Formula & Space group & Case & Theory & Remark & Result & measured \\
\hline
orthorhombic ordered Ba0.5Ca0.5ZrO3 & Imm2 & - & DFT (PBEsol) & doubtful: it includes the strain energy of another functional's geometry & energy relative to the P4/mmm structure -52.87 meV/atom & - \\
rock-salt AgCl & Fm-3m & - & GW (G0W0 from PBE) & - & computed band gap 2.31 eV & band gap = 3.3 eV (rock-salt, indirect) \\
tetragonal Nb8Ni2SiSb & P422 & - & DFT (PBEsol) & - & energy of formation -0.22 eV per atom & - \\
tetragonal WNbC2 & P4/mmm & - & r2SCAN meta-GGA & - & density of states within about 0.2 eV of the Fermi level 0.400 states/eV per atom; mean Fermi velocity 8.177 10⁵ m/s; shear modulus (Hill average) 199.1 GPa; Young's modulus (Hill average) 502.2 GPa; elastic constant C11 585.7 GPa; elastic constant C12 297.3 GPa & - \\
SbScAl2O6 & R3 & - & HSEsol & - & computed band gap 3.77 eV & - \\
cubic ordered Ba0.5Sr0.5MnO3 & Fm-3m & - & MACE-MPA-0 (machine-learned potential) & not the ground state & volume 12.4 Å³ per atom & - \\
rhombohedral ordered Ge0.25Si0.75 & R3m & biaxial ε∥ = +1%, (0001) plane & r2SCAN meta-GGA & without LO-TO splitting & top optical phonon 489 cm⁻¹ & Ge0.25Si0.75 (diamond-type random alloy, Fd-3m): highest zone-centre phonon = 502 cm⁻¹ (film, 300 K, Raman scattering) \\
PtZrSnSe6 & - & 2D sheet & WC & - & ionization potential 5.67 eV & - \\
ordered Ge0.5Sn0.5Se2 & - & 2D sheet, +0.8% in-plane biaxial strain & DFT (PBE) & doubtful & mean electron mass 0.38 electron masses & - \\
rhombohedral ScYO3 & R-3c & pressure: 2.5 GPa & DFT (PBE) & - & mean electron mass 0.68 electron masses & - \\
trigonal PbSi7C8 & P3m1 & uniaxial strain ∥ [0001]: -0.75% & PET-MAD-S 1.6 (machine-learned potential) & - & volume 11.2 Å³ per atom & - \\
monoclinic ordered Ta1.5Nb0.5C & P2_1/m & - & DFT (PBEsol) & - & energy of formation -0.64 eV per atom & - \\
tetragonal sodium tetrathioarsenate & P-42_1c & pressure: 3 GPa & HSE06@PBE & - & computed band gap 2.27 eV & - \\
alpha-cristobalite silicon(IV) oxide & - & - & DFT (PBE) & doubtful: it includes the strain energy of another functional's geometry & energy relative to the I-4m2 structure -26.15 meV/atom & - \\
trigonal Cd5SnS2Se4 & P3m1 & - & r2SCAN+D3(BJ) & - & mean electron mass 0.20 electron masses & - \\
CaMgH4 & P21/m & -0.75% biaxial strain in the (010) plane & DFT-LDA & doubtful: it relaxed to a cell whose proportions differ from the given one's by over 8% & energy relative to the unstrained cell 0.341 meV/atom; mean in-plane stress, positive in tension -0.762 GPa & - \\
CoFe & P-6m2 & -1% biaxial strain in the (0001) plane & SevenNet-l3i5 (machine-learned potential) & - & energy relative to the unstrained cell 3.458 meV/atom; mean in-plane stress, positive in tension -5.426 GPa & - \\
trigonal PbBrI & P3m1 & biaxial ε∥ = +1.6%, (0001) plane & rev-vdW-DF2 & - & volume 39.2 Å³ per atom & - \\
orthorhombic HfTa3O8 & Pmmm & uniaxial strain ∥ [010]: -3% & DFT (PBEsol) & - & density of states within about 0.4 eV of the Fermi level 0.425 states/eV per atom; energy relative to the unstrained cell 13.17 meV/atom; uniaxial stress, positive in tension -11.72 GPa & - \\
InBNSb & P3m1 & -0.75% biaxial strain in the (11-20) plane & DFT (PBEsol) & - & density of states at the Fermi level 0.150 states/eV per atom; energy relative to the unstrained cell 1.420 meV/atom; mean in-plane stress, positive in tension -1.702 GPa & - \\
cubic barium diiodide & Fm-3m & - & PET-MAD-S 1.6 (machine-learned potential) & - & longitudinal speed of sound in a polycrystal 2.571 km/s; transverse speed of sound in a polycrystal 1.200 km/s; elastic Debye temperature 111.0 K & - \\
HfSTe & - & 2D sheet, -1% in-plane biaxial strain & MACE-MPA-0 (machine-learned potential) & - & lowest optical phonon at the zone centre (negative if imaginary) 96.39 cm⁻¹ & - \\
Ni2AsSb & P-6m2 & at 2 GPa & DFT (PBE) & - & lowest optical phonon at the zone centre (negative if imaginary) 119.1 cm⁻¹ & - \\
cubic Na3AuO & Pm-3m & - & DFT (PBE) & - & bulk modulus 31 GPa & - \\